ordered Sn0.5Si0.5Se2 (space group C2, monoclinic) / DFT (LDA) / volume 28.8 Å³/atom
HfNbTi2O8 (space group Cmmm, orthorhombic) / CHGNet 0.3.0 (machine-learned potential) / volume 11.6 Å³/atom
In2Ga3AlN6 (space group P3m1, trigonal) / DFT-PBEsol / volume 12.5 Å³/atom
Sn6S5Se (space group Amm2, orthorhombic), at 1 GPa / optB88-vdW / volume 25.3 Å³/atom
fluorite-type cobalt disilicide, biaxially strained by +1% in the (001) plane / GFN1-xTB (tight binding) / volume 13.8 Å³/atom [experiment: unstrained CoSi2 (Fm-3m): volume = 12.87 Å³/atom (diffraction)]
GaSc2N3 (space group Immm, orthorhombic) / MACE-MPA-0 (machine-learned potential) / volume 10.9 Å³/atom
MnPtSb (space group F-43m, cubic) / optB86b-vdW / volume 19.8 Å³/atom [experiment: volume = 19.81 Å³/atom (diffraction)]
ZrWMo4N6 (space group P3m1, trigonal), at 4 GPa / PET-OMat-S (machine-learned potential) / volume 10.3 Å³/atom
PbH4 (space group Cmcm, orthorhombic) / DFT (LDA) / volume 10.6 Å³/atom
Ba2TiMoO6 (space group Fm-3m, cubic) / DFT-PBE / volume 13.3 Å³/atom
AgLi2F3 (space group Immm), at 4.5 GPa / r2SCAN+D3(BJ)-ATM / volume 10.1 Å³/atom
HfMoO5 (space group I4mm, tetragonal), at 5 GPa / DFT-PBEsol / volume 18.3 Å³/atom
Ti4InAlO2 (space group P-6m2) / DFT-PBE / volume 13.8 Å³/atom
3C-silicon carbide, at 2 GPa / DFT-r2SCAN / volume 10.2 Å³/atom [experiment: SiC (F-43m) at ambient pressure: volume = 10.35 Å³/atom (diffraction)]
ordered Hf0.25Zr0.75Si (space group Pm, monoclinic) / DFT (LDA) / volume 16.9 Å³/atom
MgHg4S5 (space group I-4) / DFT-PBEsol / volume 24.9 Å³/atom
delta3-molybdenum mononitride / PET-OMat-S (machine-learned potential) / volume 10.1 Å³/atom [experiment: volume = 10.01 Å³/atom (diffraction)]
Cd3Ga2SnO8 (space group Cm, monoclinic), biaxially strained by +1.2% in the (001) plane / SevenNet-0 (machine-learned potential) / volume 13.5 Å³/atom
Mo4RuCo (space group R-3m, rhombohedral), at 1.5 GPa / DFT (LDA) / volume 15.6 Å³/atom
wurtzite GaAs (space group P63mc) / PW91 / volume 24.0 Å³/atom [experiment: GaAs (F-43m): volume = 22.59 Å³/atom (diffraction)]
ordered W0.25Mo0.75 (space group Cmmm, orthorhombic) / EAM (force field) / volume 15.7 Å³/atom
Ca2TiSnO6 (space group P4/mmm) / DFT-PBEsol / volume 12.2 Å³/atom
ordered Si0.5Ge0.5 (space group Pmma, orthorhombic) / DFT-PBEsol / volume 21.4 Å³/atom
Fe7Co (space group C2/m, monoclinic), under uniaxial strain of +1.5% in the [001] direction / DFT-PBE / volume 11.6 Å³/atom
BC8 germanium, biaxially strained by +1.5% in the (110) plane / DFT-PBEsol / volume 21.4 Å³/atom [experiment: unstrained Ge (Fd-3m): volume = 22.63 Å³/atom (298 K, diffraction)]
CsHgAs3O6 (space group R3, rhombohedral) / DFT-r2SCAN / volume 20.1 Å³/atom
CsSnClI2 (space group Pmmm), -0.5% uniaxial strain along [010] / PBE+D3(BJ) / volume 41.5 Å³/atom
NbW3Te8 (space group Pmm2, orthorhombic) / r2SCAN+rVV10 / volume 26.1 Å³/atom
Cs2IBr (space group Fm-3m), -0.8% biaxial strain in the (001) plane / DFT-PBE / volume 47.0 Å³/atom
TiTaMo2 (space group Imm2, orthorhombic) / SevenNet-0 (machine-learned potential) / volume 16.5 Å³/atom
Ga5BAs6 (space group P3m1, trigonal), biaxially strained by +3% in the (10-10) plane / DFT-PBEsol / volume 22.4 Å³/atom
SnTi3CGe3 (space group Cm, monoclinic) / DFT-r2SCAN / volume 16.7 Å³/atom